Calculations on hexagonal LaRu3Ni2 intermetallic (P6/mmm) with r²SCAN yield an elastic stiffness constant C33 of 296.9 GPa, an elastic stiffness constant C44 of 67.66 GPa, a VRH Poisson's ratio of 0.378, a longitudinal sound velocity vl (polycrystalline) of 5.132 km s⁻¹, a transverse acoustic velocity vT in polycrystalline form of 2.270 km s⁻¹ and an elastic-constant Debye temperature TD of 302.9 K.
With LDA, we obtain for hexagonal Sc5Ge3 (scandium germanide) (P63/mcm) a calculated band gap Eg of 0.00 eV.
Calculations on tetragonal Ni8Ge (nickel germanide) (I4/mmm) with SevenNet-l3i5 (machine-learned potential) (remark: without LO-TO splitting) yield a top zone-centre optical mode of 254 cm-1.
Calculations on monoclinic Ag2ZnSiSSe3 (Cm) with HSE06 (remark: doubtful: it includes the strain energy of another functional's geometry) yield a formation energy of -0.49 eV per atom.
With rev-vdW-DF2, we obtain for monoclinic SiO2 (P21/c) (-2.25% (100) biaxial strain) a mh* (harmonic average over directions) of 2.746 m_e.
In experiments on Si0.5Ge0.5 (alloy, amorphous), the optical gap is 1.45 eV (film, hydrogenated a-Si,Ge:H, about 50 at.% Ge, glow discharge, Tauc plot). Calculations on trigonal ordered Si0.5Ge0.5 (P3m1) with GW (G0W0@r2SCAN) yield a calculated band gap Eg of 1.07 eV.
With PBEsol, we obtain for orthorhombic Nb5B6 (niobium boride) (Cmmm) (-2.4% (100) biaxial strain) a cell volume per atom of 10.2 A^3/atom.
With PBEsol, we obtain for B1 YAs a VRH Poisson's ratio of 0.232, a longitudinal sound velocity vl (polycrystalline) of 5.200 km s⁻¹, a transverse acoustic velocity vT in polycrystalline form of 3.072 km s⁻¹ and an elastic-constant Debye temperature TD of 352.4 K.
Calculations on MnCl2 (P21) (on the lattice of CrCl2) with rVV10 yield a highest spin moment of any atom of 4.426 μ_B.
Calculations on monoclinic Te2SeSO8 (Cm) (+1% [010] uniaxial strain) with evGW0@r2SCAN yield a calculated band gap Eg of 4.62 eV.
With PBEsol, we obtain for monoclinic CrWCo10 intermetallic (Cm) (remark: doubtful) a density of states N(E) averaged over approximately EF ± 0.4 eV of 1.199 states/eV per atom, a spin polarization ratio near the Fermi energy of -13.54 % and a highest spin moment of any atom of 1.433 μ_B.
With LDA, we obtain for cubic Cs2KVCl6 (cesium potassium vanadium chloride) (Fm-3m) a net magnetic moment μ of 0.20 Bohr magnetons per atom.
Calculations on Sn3PbO8 (Pm) (+2% biaxial strain in the (001) plane) with r²SCAN (remark: doubtful: two programs disagree under PBEsol) yield a distance from Sn to its farthest first-shell neighbor of 2.264 Å.
Experiment gives MnMoO4 (C2/m) a refractive index of 2.11 (mean index, strongly birefringent). With PBEsol, we obtain for MnMoO4 (P4/nbm) (remark: not the ground state) an E_onset (α = 10 μm⁻¹) of 1.171 eV, a spectral reflectance at 589 nm of 30.09 %, an index of refraction at 589 nm of 2.975, a k at 589 nm of 1.105, an index of refraction at 193 nm of 2.062 and a k at 193 nm of 1.460.
Calculations on PbOsF6 (R-3) with PBEsol (remark: doubtful) yield a lattice parameter c of 7.090 Å.
Calculations on tetragonal Ba4Hf3RuO12 (barium hafnium ruthenium oxide) (P4/mmm) with HSE06 yield a highest spin moment of any atom of 1.554 μ_B.
Calculations on YZnSn2 (P4/nmm) (+2.4% uniaxial strain along [100]) with r²SCAN yield a density of states N(E) averaged over approximately EF ± 0.2 eV of 0.376 states/eV per atom, a strain energy of 3.713 meV per atom and a uniaxial stress (tension positive) of 2.249 GPa.
With r²SCAN, we obtain for orthorhombic ordered CdSe0.25Te0.25S0.5 (Amm2) a calculated direct gap Eg,dir of 0.754 eV.
When TaB (Cmcm) is measured, the volume is 11.21 Å³/atom (diffraction). With PBEsol, we obtain for orthorhombic TaB (tantalum boride) (Cmcm) a cell volume per atom of 11.1 A^3/atom.
Calculations on rhombohedral RaMoF6 (radium molybdenum fluoride) (R-3m) with r²SCAN yield a formation energy of -3.31 eV per atom.
With HSE06+D3(BJ), we obtain for rhombohedral ordered TaSe0.75S1.25 (R3m) a density of states N(E) averaged over approximately EF ± 0.4 eV of 0.374 states/eV per atom.
Calculations on Li3NpSe4 (Fmmm) with N12 yield a density of states N(E) averaged over approximately EF ± 0.4 eV of 0.561 states/eV per atom, a spin polarization ratio near the Fermi energy of 95.05 % and a highest spin moment of any atom of 2.692 μ_B.
With LDA, we obtain for orthorhombic CoPtNi2Si4 (cobalt platinum nickel silicide) (Amm2) (ordered, space group Amm2, 60% unlike pairs) a density of states N(E) averaged over approximately EF ± 0.4 eV of 0.405 states/eV per atom.
Calculations on cubic KTlRuF6 (potassium thallium ruthenium fluoride) (F-43m) with PBEsol (remark: doubtful: the average over energy may be far from the value at the Fermi level itself, and can even change the other way) yield a density of states N(E) averaged over approximately EF ± 0.2 eV of 0.866 states/eV per atom.
With PBEsol, we obtain for trigonal AgLi2AcBi2 intermetallic (P-3m1) a cell volume per atom of 24.6 A^3/atom.
With r²SCAN, we obtain for hexagonal CoIr3Ge2 (cobalt iridium germanide) (P-6m2) (at a pressure of 4 GPa) an a-axis lattice constant of 4.141 Å, a lattice parameter c of 5.454 Å, a density of 16.01 g/cm3, an avg. NN distance rNN of 2.470 Å, a min. Ge–1NN distance of 2.391 Å and a distance from Ge to its farthest first-shell neighbor of 2.391 Å.
With r²SCAN, we obtain for CrNi3As2 (Ibam) a cell volume per atom of 13.0 A^3/atom.
Calculations on monoclinic SiBr4 (C2/c) with HSE06+D3 yield a calculated direct gap Eg,dir of 5.563 eV and a median ħω of optical transitions of 10.40 eV.
With DD-r2SCANH, we obtain for Lu8O8H7F (R3m) (at 10 GPa) a calculated band gap Eg of 5.17 eV.
With BLYP, we obtain for orthorhombic Pt5Ni3 intermetallic (Cmmm) (ferromagnetic) a density of states N(E) averaged over approximately EF ± 0.4 eV of 1.455 states/eV per atom, a spin polarization ratio near the Fermi energy of -33.69 % and a highest spin moment of any atom of 0.663 μ_B.
With HISS, we obtain for tetragonal SmMn2Ge2 (samarium manganese germanide) (I4/mmm) a density of states N(E) averaged over approximately EF ± 0.2 eV of 0.206 states/eV per atom, a spin polarization ratio near the Fermi energy of -21.17 % and a highest spin moment of any atom of 5.100 μ_B.
Calculations on monoclinic ordered Cs2Cd0.5Zn0.5Ge (C2/m) (+3% (001) biaxial strain) with r²SCAN yield a calculated band gap Eg of 0.53 eV.